First-principles data

ordered W0.75Mo0.25S2 [P-6m2, hexagonal] by r2SCAN+D4 => shear modulus of elasticity 40 GPa, elastic modulus (E) 98 GPa
Nb5Se8 [C2/m, monoclinic] by DFT (PBEsol) => volume per atom 20.1 Å³ per atom
δ-yttrium sulfide by r2SCAN meta-GGA => volume per atom 23.9 Å³ per atom [experiment: volume = 23.57 Å³/atom (293 K, diffraction)]
Al4AuRu3 [P4/mmm, tetragonal] by r2SCAN meta-GGA => crystallographic density Dx 9.11 g cm⁻³, energy above the convex hull of competing phases 33 meV per atom, cohesive energy (E_coh) 5.28 eV atom⁻¹, N(EF) 0.41 per eV per atom
Ga4Pd3Y2 [Pbcn, orthorhombic] by r2SCAN meta-GGA => total magnetic moment per atom 0.00 μ_B/atom
TiCd7Hg8O16(130) surface [C2/m, monoclinic] by r2SCAN meta-GGA => surface energy 0.55 J/m²
half-Heusler NbCoSb [F-43m] by r2SCAN meta-GGA => formation energy E_f of the most favorable swap defect between two different elements 0.21 eV
GdNiGa2 [Cmcm] by r2SCAN meta-GGA => shear modulus of elasticity 49 GPa, elastic modulus (E) 125 GPa
La3O3Se [C2/m], (100) surface by r2SCAN meta-GGA => work function Φ 2.27 eV
Pd6B(001) surface [C2/c, monoclinic] by DFT (PBEsol) => surface energy 1.57 J/m²
PtY2Ge [P21/m, monoclinic] by r2SCAN meta-GGA => computed band-gap energy 0.00 eV
rhombohedral AlBiO3, Li at an interstitial site by the study of a defect (r2SCAN, against HSE06's band edges) => mid-gap defect formation energy in the most favourable chemical-potential limit 1.92 eV, midgap interstitial formation energy E_form relative to the elemental phase -0.50 eV
Sc4Al3C6 [P63/mmc] by r2SCAN meta-GGA => shear modulus of elasticity 98 GPa, elastic modulus (E) 245 GPa
InCdSbTe [Pmn21, orthorhombic] by the study of doping limits (r2SCAN+rVV10, against HSE06's band edges) => VBM-referenced Fermi energy at the hole-doping limit 0.01 eV, n-type doping limit below the CBM -0.14 eV
GaCo5Fe2(010) surface [Pbam, orthorhombic] by r2SCAN meta-GGA => surface energy 1.94 J/m²
Ruddlesden–Popper Ti3Sr4O10 by G0W0 with spin-orbit coupling => computed band-gap energy 3.68 eV [experiment: Ti3Sr4O10 (I4/mmm): band gap = 3.39 eV (film, 49.3 nm, in the basal plane, ellipsometry and reflectivity)]
ordered Hg0.2Cd0.8S [R3m, rhombohedral], P at an interstitial site by r2SCAN+rVV10 => binding energy of a single interstitial P atom -2.18 eV, volume occupied by a single inserted P atom 19.1 Å3, net cell magnetic moment change ΔM for one added P atom 1 Bohr magnetons
HoAgTe2 [P-421m] by HSE06 hybrid DFT (remark: 4f levels left out) => computed smallest direct band-gap energy Eg,dir 1.45 eV
LaTmCu2W4O16 [P1] by HSE06 hybrid DFT => crystallographic density Dx 7.58 g cm⁻³, energy above the convex hull of competing phases 45 meV per atom
Ti2CCl2 [P-3m1, trigonal] by r2SCAN meta-GGA => crystallographic density Dx 3.70 g cm⁻³, cohesive energy (E_coh) 5.52 eV atom⁻¹, N(EF) 0.307 per eV per atom
1T-zirconium disulfide by HSE06 hybrid DFT => computed smallest direct band-gap energy Eg,dir 2.45 eV
Sc5As4S(105) surface [Immm, orthorhombic] by r2SCAN meta-GGA => work function Φ 3.79 eV
Fe5Co4 [I4/mmm] by r2SCAN meta-GGA => average energy of a set of vacancies 1.96 eV
Pt2CeSi2(103) surface [P4/nmm, tetragonal] by r2SCAN meta-GGA => surface energy 1.40 J/m²
YSi3 [I4/mmm, tetragonal] by r2SCAN meta-GGA => shear modulus of elasticity 54 GPa, elastic modulus (E) 135 GPa
α-germanium telluride [R3m, rhombohedral], compare: structure by RPBE => V_RPBE 29.73 Å³ per atom, RPBE formation energy -0.069 eV atom⁻¹ [experiment: formation enthalpy = -7.8 kcal/mol (298 K); GeTe (Fm-3m): volume = 26.81 Å³/atom (diffraction)]
Ru4W11 [P42/mnm, tetragonal] by r2SCAN meta-GGA => volume per atom 15.4 Å³ per atom
NdMnIrSi2 [I-4m2], (001) surface by RPBE => E_ads(O) from RPBE -1.50 eV, OOH adsorption energy (RPBE) 2.37 eV, difference in adsorption energy (O minus OOH) calculated with the RPBE functional -3.87 eV
Al4TiO8 [C2/m], Zn on Al's site by the study of a defect (r2SCAN, against HSE06's band edges, with one trapped carrier's self-interaction removed) => mid-gap defect formation energy in the most favourable chemical-potential limit 1.27 eV
SnZn15Hg8Mg8Se32 [P-4, tetragonal] by HSEsol => volume per atom 25.0 Å³ per atom
Sr3TeO6 (strontium orthotellurate) [P21/c, monoclinic] by r2SCAN+rVV10 => energy of the self-trapped electron level below the conduction band edge 2.31 eV, stabilization energy due to electron self-trapping 0.79 eV, energy gain from electron self-localization on a metal or metalloid atom 0.79 eV
Sn2Ag3Si3P6 [I-43m, cubic], Pd atom occupying an Ag lattice site by a hydrogen-like model (on r2SCAN+rVV10's band mass) (remark: a hydrogen-like estimate) => distance of the deepest charge transition level from the closer band edge 0.03 eV, acceptor transition level of the dopant relative to the valence-band maximum 0.03 eV